Simulation summary

Q: What does DFT-PBEsol give for a neutral missing Se atom in RbVSe2 (Fddd) (periodic cell with 32 atoms)?
A: The average DOS within approximately ±0.4 eV of the Fermi level is 0.584 states/eV per atom, the electron spin polarization in an energy window around EF is 3.63 %, the total magnetization of the cell is 7.074 μB and the largest local magnetic moment (spin contribution) is 1.731 μB.

Q: What does r²SCAN+D3(BJ) give for Ti4TaNb3Te4 (I4mm)?
A: The average DOS within approximately ±0.4 eV of the Fermi level is 0.688 states/eV per atom and the alloy formation enthalpy from the P4/nmm parent compounds TiNbTe and TiTaTe is -0.391 meV atom⁻¹.

Q: What does hybrid DFT (HSE06) give for neutral Ti on the Al site in Ti5AlSb2 (C2/c) (32-atom simulation cell, with respect to the elemental phases) (remark: doubtful: it includes the strain energy of another functional's geometry)?
A: The defect formation enthalpy ΔHf is 2.13 eV.

Q: What does PBEsol+SOC give for L21 TaCo2Al?
A: The average DOS within approximately ±0.2 eV of the Fermi level is 0.464 states/eV per atom, the largest local magnetic moment (spin contribution) is 0.971 μB and the highest atom-resolved orbital moment mL in absolute value is 0.055 μB.
As measured, it has an ordered moment of 0.75 μB (for Co).

Task: estimate the PET-OMAD-S (machine-learned potential) result for neutral Mo on the Zr site in Zr2Mo3Si4 (P21/c) (36-atom simulation cell, with respect to the elemental phases).
Answer: defect formation enthalpy ΔHf 2.33 eV

Task: estimate the r²SCAN+SOC result for ordered NaBr0.2I0.8 (I4/mmm) (remark: doubtful: it includes the strain energy of another functional's geometry).
Answer: heat of formation -1.64 eV per atom

Task: estimate the r²SCAN+D3(BJ) result for a Ti-for-Sc substitution in LiSc2RuO6 (P21/c) (1 out of 8) (remark: not the ground state; doubtful: it includes the strain energy of another functional's geometry).
Answer: substitution energy 0.93 eV

Q: What does DFT (r2SCAN) give for Ba2MgZnGe2 (C2/m)?
A: The average DOS within approximately ±0.4 eV of the Fermi level is 0.218 states/eV per atom and the alloy formation enthalpy from the P63/mmc parent compounds BaZnGe and BaMgGe is 14.72 meV atom⁻¹.

Task: estimate the DFT-PBEsol result for a (001)-oriented Mn2VS4 surface (C2/m) (film 15.6 angstroms in thickness).
Answer: γ_surf 1.50 J m-2

Q: What does hybrid DFT (HSE06) give for a (100)-oriented Cu2CdSiS4 surface (I-42m) (film 10.8 angstroms in thickness)?
A: The calculated E_gap is 2.00 eV.
Experiment gives bulk Cu2CdSiS4 (wurtz-stannite, Pmn21) a band gap of 2.45 eV (300 K, indirect).

Q: What does hybrid DFT (HSE06) give for a neutral missing N atom (next to 1 Al and 5 Sc) in Sc4In3AlN8 (Pm) (32-atom simulation cell, with respect to the elemental phases) (remark: doubtful: it includes the strain energy of another functional's geometry)?
A: The defect formation enthalpy ΔHf is 4.38 eV.

Task: estimate the PET-OMat-S (machine-learned potential) result for a (010)-oriented Ta2Ni5 surface (Ibam) (film 10.9 angstroms in thickness).
Answer: γ_surf 2.32 J m-2

Q: What does DFT (LDA) give for a neutral N vacancy (site 1 of 3) in In2GaN3 (P-4m2) (48-atom cell, from the pure elements) (remark: doubtful: it includes the strain energy of another functional's geometry)?
A: The defect formation enthalpy ΔHf is 2.48 eV.

Task: estimate the r²SCAN+SOC result for neutral Pt on the Ge site (7-fold site) in Y2PtAl6Ge4 (R-3m) (periodic cell with 52 atoms).
Answer: average DOS within approximately ±0.4 eV of the Fermi level 0.232 states/eV per atom

Task: estimate the HISS+SOC result for Sc4IrAu2In (C2/m).
Answer: calculated E_gap 0.00 eV

Task: estimate the DFT (r2SCAN) result for WMo3Ru4 (P-6m2).
Answer: volume per atom 14.6 Å3/atom

Task: estimate the DFT-PBEsol result for the (110) surface of MoRh2Al (P4/mmm) (9.9 Å film).
Answer: γ_surf 2.75 J m-2

Task: estimate the CHGNet 0.3.0 (machine-learned potential) result for the (100) surface of PtZn3 (I4/mmm) (9.5 Å film).
Answer: γ_surf 0.44 J m-2

Q: What does PET-MAD-S 1.6 (machine-learned potential) give for TaNb2Ru5 (Pbam)?
A: The volume per atom is 15.3 Å3/atom.

Q: What does DFT (r2SCAN) give for Mg2CdZnTe4 (I-42m)?
A: The calculated widest gap in the density of states around EF is 2.075 eV and the calculated highest occupied to lowest unoccupied eigenvalue gap is 2.075 eV.

Q: What does hybrid DFT (HSE06) give for Al substituting for Sn in HgSnBi2 (Fm-3m) (1 in 8) (remark: doubtful)?
A: The substitution energy is -0.21 eV.

Task: estimate the hybrid DFT (HSE06) result for a neutral H interstitial in InGa3P2As2 (Pmm2) (32-atom cell, from the pure elements) (remark: doubtful: it includes the strain energy of another functional's geometry).
Answer: defect formation enthalpy ΔHf 2.13 eV

Q: What does HISS give for the (11-20) surface of BaPtZn (P-6m2) (4.4 Å film)?
A: The electron work function is 2.58 eV.

Q: What does DFT-PBEsol give for a (010)-oriented film of ScZrZn2 (≈14-Å-thick layer, film plane {110} in the underlying cubic frame)?
A: The a-axis length is 4.645 Å, the b-axis lattice constant is 6.608 Å, the ⟨dNN⟩ is 2.815 Å and the thickness between the outermost atoms is 11.75 Å.